CdK4Rb2P2Te (R-3m, rhombohedral) / HSE / calculated least direct gap: 1.70 eV / calculated band gap with spin-orbit coupling: 1.63 eV
PtRb4C2I2 (C2/m, monoclinic) / HSE / calculated least direct gap: 1.76 eV
K2SiB6As (R-3m, rhombohedral) / r²SCAN / calculated least direct gap: 3.04 eV
ReCd4Na5O10 (C2/m, monoclinic) / HSE / calculated least direct gap: 2.47 eV / calculated band gap with spin-orbit coupling: 2.30 eV
Cu5YO4 (P2/c, monoclinic) / r2SCAN+rVV10 / calculated least direct gap: 1.06 eV
NbFe2LiO6 (Pbcn, orthorhombic) / HSE / calculated least direct gap: 3.30 eV
copper aluminum disulfide (CuAlS2) (Pmc21, orthorhombic) / HSE / calculated least direct gap: 2.94 eV; vs measured: CuAlS2 (I-42d): band gap 3.49 eV (300 K, optical)
YRu(BO3)2 (R-3) / HSE / calculated least direct gap: 2.67 eV
Ca2Bi2(PO4)3Cl (P1) / HSE / calculated least direct gap: 4.74 eV
lithium aluminum hydride (LiAlH4) (Pnc2, orthorhombic) / r2SCANh / calculated least direct gap: 5.50 eV / density: 1.26 g/cm³ / energy above competing phases: 6 meV/atom; vs measured: LiAlH4 (monoclinic, P21/c): density 0.917 g/cm³
HfScGe2N5 (C2/m, monoclinic) / r²SCAN / calculated least direct gap: 1.83 eV
LiCd2InTe4 (I-42m) / HSE / calculated least direct gap: 1.95 eV / density: 5.19 g/cm³ / energy above competing phases: 0 meV/atom
K24Al2Si2Sb6P6Te (P-3) / HSE / calculated least direct gap: 0.87 eV
AsTeCl (Pnma, orthorhombic) / HSE / calculated least direct gap: 1.10 eV
KBa2SrCrTiRu2O12 (P21/m) / HSE / calculated least direct gap: 1.82 eV
Ge3As6S (P21/c, monoclinic) / r2SCAN+rVV10 / calculated least direct gap: 1.30 eV
Ga4Fe4MnCd3S16 (P-42m, tetragonal) / HSE / calculated least direct gap: 2.13 eV / density: 3.69 g/cm³ / energy above competing phases: 47 meV/atom
ZrZn2O4 (Pc, monoclinic) / r²SCAN / calculated least direct gap: 1.61 eV
anti-Ruddlesden-Popper Ba4Sb2O (I4/mmm, tetragonal) / HSE / calculated least direct gap: 1.19 eV
ThCa2Te4 (Cmmm, orthorhombic) / r2SCAN+rVV10 / calculated least direct gap: 1.72 eV
Al2Sr3N4 (Pnma, orthorhombic) / r²SCAN / calculated least direct gap: 2.83 eV
Zn3O2S (P42/mnm, tetragonal) / r2SCAN+rVV10 / calculated least direct gap: 1.75 eV
lacunar spinel GeV4S8 / r²SCAN / calculated least direct gap: 0.22 eV / calculated band gap with spin-orbit coupling: 0.13 eV; vs measured: band gap 0.3 eV (single crystal, dc resistivity)
Sr3AgOsO6 (R-3c) / HSE / calculated least direct gap: 2.61 eV
WCrF7 (P-1, triclinic) / r2SCAN+U+rVV10 / calculated least direct gap: 1.63 eV
HfNi3O5 (Cmcm, orthorhombic) / r2SCAN+U / calculated least direct gap: 3.17 eV
Al2CuLiTe4 (I-4, tetragonal) / HSE / calculated least direct gap: 2.62 eV
OsKO3 (R-3, rhombohedral) / HSE / calculated least direct gap: 2.21 eV
O3-NaCoO2 (R-3m) / HSE / calculated least direct gap: 4.23 eV
orthorhombic gallium(III) selenide (Imm2, orthorhombic) / r2SCAN+rVV10 / calculated least direct gap: 1.19 eV; vs measured: Ga2Se3 (α, sphalerite, F-43m): smallest direct gap 2.1 eV
TiHfScMgO6 (R3, rhombohedral) / HSE / calculated least direct gap: 2.47 eV
WAl2O6 (P42/mnm, tetragonal), treated as non-magnetic / r²SCAN / calculated least direct gap: 2.01 eV